Calculated properties

r2SCAN meta-GGA gives MnFe₆₄Si₆₃ (Pm3̄m) a highest magnetic moment on any atom of 3.33 μB and a Js of 0.03 T.
r2SCAN meta-GGA gives Fe₆SiB₂ (Immm) a highest magnetic moment on any atom of 2.53 μB, a Js of 1.76 T, a magnitude of the spin polarization at the Fermi level of 39 % and an energy advantage of parallel spin alignment over the best alternative arrangement of 95 meV per magnetic atom.
r2SCAN meta-GGA gives Gd₃Si₂O₈Br (Ima2) a highest magnetic moment on any atom of 6.88 μB, a Js of 0.00 T and an energy advantage of parallel spin alignment over the best alternative arrangement of -2 meV per magnetic atom.
r2SCAN meta-GGA gives Pb₁₆AuZr₁₂Ti₃O₄₈ (P1) (remark: the magnetic order is undecided) a highest magnetic moment on any atom of 0.34 μB, a Js of 0.01 T and an energy advantage of parallel spin alignment over the best alternative arrangement of 0.0 meV per magnetic atom.
r2SCAN meta-GGA gives Ca3AlO (Pm-3m) (remark: the magnetic order is undecided) a highest magnetic moment on any atom of 0.20 μB, a Js of 0.05 T and a magnitude of the spin polarization at the Fermi level of 1 %.
r2SCAN meta-GGA predicts that Sr₅In₃ (I4/mcm) (remark: the magnetic order is undecided) has a highest magnetic moment on any atom of 0.15 μB, a Js of 0.01 T and a magnitude of the spin polarization at the Fermi level of 24 %.
r²SCAN+rVV10 predicts that Cd₈Zn₂₃FeTe₃₂ (P4̄2m) (remark: the magnetic order is undecided) has a highest magnetic moment on any atom of 3.36 μB, a Js of 0.00 T and an energy advantage of parallel spin alignment over the best alternative arrangement of -1 meV per magnetic atom.
r²SCAN+rVV10 gives BaAg2Mn(AsO4)2 (P-3) a highest magnetic moment on any atom of 4.20 μB, a Js of 0.00 T and an energy advantage of parallel spin alignment over the best alternative arrangement of -4 meV per magnetic atom.
r2SCAN meta-GGA predicts that ScHf (P6̄m2) (remark: the magnetic order is undecided) has a highest magnetic moment on any atom of 0.11 μB, a Js of 0.05 T, a magnitude of the spin polarization at the Fermi level of 1 % and an energy advantage of parallel spin alignment over the best alternative arrangement of 2 meV per magnetic atom.
r2SCAN meta-GGA predicts that Sr2Ni9Ge (Cmmm) (remark: the magnetic order is undecided) has a highest magnetic moment on any atom of 0.62 μB, a Js of 0.20 T, a magnitude of the spin polarization at the Fermi level of 48 % and an energy advantage of parallel spin alignment over the best alternative arrangement of 2 meV per magnetic atom.
r2SCAN meta-GGA predicts that Co₃Ga₂ (P4/mmm) (remark: the magnetic order is undecided) has a highest magnetic moment on any atom of 2.19 μB, a Js of 0.49 T, a magnitude of the spin polarization at the Fermi level of 30 % and an energy advantage of parallel spin alignment over the best alternative arrangement of 73 meV per magnetic atom.
HSE06 hybrid DFT gives calcite-type FeBO₃ (R3̄c) a highest magnetic moment on any atom of 4.10 μB, a Js of 0.00 T and an energy advantage of parallel spin alignment over the best alternative arrangement of -101 meV per magnetic atom. In the lab, it shows an ordered moment of 4.7 μB (for Fe, 77 K) and a saturation magnetisation of 0.0115 T (300 K, weak net magnetisation of antiferromagnet).
r2SCAN meta-GGA predicts that Ta₂NbCo₉ (R3̄m) has a highest magnetic moment on any atom of 0.99 μB, a Js of 0.46 T, a magnitude of the spin polarization at the Fermi level of 90 % and an energy advantage of parallel spin alignment over the best alternative arrangement of 15 meV per magnetic atom.
r²SCANh gives Sr₁₆Ge₁₅RuO₄₈ (Fm3̄m) (remark: the magnetic order is undecided) a highest magnetic moment on any atom of 1.13 μB and a Js of 0.03 T.
r2SCAN meta-GGA gives Mn3Co20B6 (Fm-3m) a highest magnetic moment on any atom of 3.47 μB, a Js of 1.54 T, a magnitude of the spin polarization at the Fermi level of 36 % and an energy advantage of parallel spin alignment over the best alternative arrangement of 26 meV per magnetic atom. Experimentally, Mn3Co20B6 (alloy, Fm-3m) has a saturation moment per atom of 0.6931 μB (6 K, SQUID magnetometry).
r2SCAN meta-GGA predicts that LiCo₂Ni₅ (P4/mmm) has a highest magnetic moment on any atom of 2.02 μB, a Js of 0.96 T, a magnitude of the spin polarization at the Fermi level of 64 % and an energy advantage of parallel spin alignment over the best alternative arrangement of 34 meV per magnetic atom.
r2SCAN meta-GGA gives Gd(CN₂)F (Cmcm) a highest magnetic moment on any atom of 6.88 μB, a Js of 0.00 T and an energy advantage of parallel spin alignment over the best alternative arrangement of -1 meV per magnetic atom.
r2SCAN meta-GGA gives UMn6Ge6 (P6/mmm) (remark: the magnetic order is undecided) a highest magnetic moment on any atom of 2.64 μB, a Js of 0.73 T, a magnitude of the spin polarization at the Fermi level of 15 % and an energy advantage of parallel spin alignment over the best alternative arrangement of -23 meV per magnetic atom.
r2SCAN meta-GGA predicts that Mn5Co (Cmmm) has a highest magnetic moment on any atom of 3.63 μB, a Js of 0.00 T and a magnitude of the spin polarization at the Fermi level of 0.00 %.
r²SCAN+U predicts that MgW2O6 (Pmn21) has a highest magnetic moment on any atom of 0.40 μB and a Js of 0.00 T.
r2SCAN meta-GGA gives Ti₃Rh₂Cd₃ (P6̄2m) (remark: the magnetic order is undecided) a highest magnetic moment on any atom of 0.23 μB, a Js of 0.00 T, a magnitude of the spin polarization at the Fermi level of 0.00 % and an energy advantage of parallel spin alignment over the best alternative arrangement of -2 meV per magnetic atom.
r²SCAN+U predicts that Li₁₂ZnFe₃(HPO₄)₄(PO₄)₄ (P1̄) (remark: the magnetic order is undecided) has a highest magnetic moment on any atom of 3.46 μB, a Js of 0.08 T and an energy advantage of parallel spin alignment over the best alternative arrangement of 0.0 meV per magnetic atom.
r²SCAN+U predicts that SrMg₇Ni₁₆O₃₂ (I4̄2m) has a highest magnetic moment on any atom of 1.00 μB, a Js of 0.33 T and an energy advantage of parallel spin alignment over the best alternative arrangement of 3 meV per magnetic atom.
r2SCAN meta-GGA gives antiperovskite Mn₃InN (Pm3̄m) a highest magnetic moment on any atom of 3.31 μB, a Js of 0.59 T, a magnitude of the spin polarization at the Fermi level of 12 % and an energy advantage of parallel spin alignment over the best alternative arrangement of -101 meV per magnetic atom. In experiments on Mn3InN (Pm-3m), the saturation moment per atom is 0.618 μB (perovskite, ferromagnetic, per Mn atom).
r2SCAN meta-GGA predicts that Zr₄₈CoSi₁₅ (P1) (remark: the magnetic order is undecided) has a highest magnetic moment on any atom of 1.07 μB, a Js of 0.00 T, a magnitude of the spin polarization at the Fermi level of 1 % and an energy advantage of parallel spin alignment over the best alternative arrangement of 1 meV per magnetic atom.
r2SCAN meta-GGA predicts that pyrochlore Mn₂Sc₂O₇ has a highest magnetic moment on any atom of 2.54 μB, a Js of 0.64 T and an energy advantage of parallel spin alignment over the best alternative arrangement of 1 meV per magnetic atom.
r2SCAN meta-GGA predicts that Ho2CoC (P63/mmc) (remark: 4f moments left out; the magnetic order is undecided) has a highest magnetic moment on any atom of 1.67 μB, a Js of 0.17 T and a magnitude of the spin polarization at the Fermi level of 73 %.
r2SCAN meta-GGA gives V₁₆NSe₁₅ (Cm) (remark: the magnetic order is undecided) a highest magnetic moment on any atom of 2.36 μB, a Js of 0.02 T and an energy advantage of parallel spin alignment over the best alternative arrangement of -230 meV per magnetic atom.
r2SCAN meta-GGA gives VNi₄₇Ge₁₆ (I4/mmm) a highest magnetic moment on any atom of 1.13 μB, a Js of 0.06 T, a magnitude of the spin polarization at the Fermi level of 7 % and an energy advantage of parallel spin alignment over the best alternative arrangement of 5 meV per magnetic atom.
r2SCAN meta-GGA gives Ce₃Rh₇Sb₄ (C2/m) (remark: the magnetic order is undecided) a highest magnetic moment on any atom of 0.95 μB, a Js of 0.05 T and a magnitude of the spin polarization at the Fermi level of 5 %.
r²SCAN+rVV10 gives Ba₁₅FeP₄₈ (P1) (remark: the magnetic order is undecided) a highest magnetic moment on any atom of 3.25 μB, a Js of 0.03 T and an energy advantage of parallel spin alignment over the best alternative arrangement of 0.0 meV per magnetic atom.
r²SCAN+rVV10 predicts that Sn₁₅ReTe₁₆ (R3m) (remark: the magnetic order is undecided) has a highest magnetic moment on any atom of 0.65 μB, a Js of 0.01 T, a magnitude of the spin polarization at the Fermi level of 50 % and an energy advantage of parallel spin alignment over the best alternative arrangement of 0.0 meV per magnetic atom.